Calculated properties

Q: What does rVV10 give for gamma-cuprous iodide?
A: The elastic modulus C$_{33}$ is 51.9 GPa, the elastic modulus C$_{44}$ is 20.1 GPa and the elastic modulus C$_{66}$ is 20.1 GPa.
When it is measured, the C44 is 18.2 GPa (sphalerite).

Task: estimate the LAK result for MgCu2-type cerium dialuminide.
Answer: volume per atom 21.9 Å³ per atom
Experiment gives it a volume of 21.74 Å³/atom (diffraction).

Q: What does r2SCAN0 give for platinum diarsenide (space group Pa$\bar{3}$, cubic)?
A: The isotropic modulus of rigidity is 116 GPa, the tensile modulus (isotropic) is 285 GPa, the orientation-averaged Poisson's ratio is 0.224, the elastic modulus C$_{11}$ is 380 GPa, the elastic modulus C$_{12}$ is 67.5 GPa and the elastic modulus C$_{13}$ is 67.5 GPa.

Task: estimate the r2SCAN meta-GGA result for PrLuSe3 (space group Cmcm).
Answer: volume per atom 26.4 Å³ per atom
Measurements on PrLuSe3 (Cmcm) find a volume of 25.67 Å³/atom (193 K, diffraction).

Q: What does optB86b-vdW give for praseodymium hexaboride (space group Pm$\bar{3}$m, cubic)?
A: The volume per atom is 10.1 Å³ per atom.
As measured, it has a volume of 10.00 Å³/atom (diffraction).

Q: What does PET-OMATPES (a learned potential that was trained on r2SCAN), at its own relaxed structure and not DFT's give for ScCu$_2$ (space group I4/mmm, tetragonal)?
A: The volume per atom is 14.9 Å³ per atom.

Task: estimate the optB86b-vdW result for Sr$_3$Cu$_2$Sc$_2$O$_5$S$_2$ (space group I4/mmm, tetragonal).
Answer: ΔE$_f$ -2.59 eV atom⁻¹

Task: estimate the DFT (PBE) result for GdNi (space group Cmcm).
Answer: ΔE$_f$ -0.41 eV atom⁻¹
Experiment gives GdNi (Cmcm) a formation enthalpy of -60 kJ/mol (298 K, high temperature calorimetry).

Task: estimate the PBE0 result for CaMg2Bi2 (space group P-3m1).
Answer: volume per atom 30.1 Å³ per atom
In the lab, it shows a volume of 29.57 Å³/atom (173 K, diffraction).

Q: What does LDA+U give for fluorite-type terbium(IV) oxide (4f states included as valence states)?
A: The calculated energy band gap is 0.28 eV.
Measurements on TbO2 (Fm-3m) find a band gap of 2.0 eV (fluorite, powder, diffuse reflectance).

Task: estimate the rev-vdW-DF2 result for EuB6 (space group Pm-3m).
Answer: unit-cell parameter a 4.140 Å
Measurements on it find a = 4.178 Å (CaB6 type, varies with boron content).

Task: estimate the AM05 result for bcc barium metal.
Answer: unit-cell parameter a 4.961 Å
In the lab, it shows a = 5.019 Å (cubic).